Calculated properties

Task: estimate the DFT-LDA result for CdI2-type MgBr2.
Answer: ΔH_f -1.89 eV per atom
Experiment gives it a formation enthalpy of -524.2 kJ/mol, or -1.811 eV/atom (powder, 298 K, solution calorimetry).

Q: What does PBE+U give for monoclinic Fe3Co2NbO8 (C2)?
A: The ΔH_f is -1.87 eV per atom.

Task: estimate the PET-OMAD-S (machine-learned potential) result for TaNbSb2 (Cm).
Answer: ΔH_f -0.13 eV per atom

Q: What does DFT-LDA give for rhombohedral BaTa3O6 (R3m) (remark: doubtful: it includes the strain energy of another functional's geometry)?
A: The ΔH_f is -2.62 eV per atom.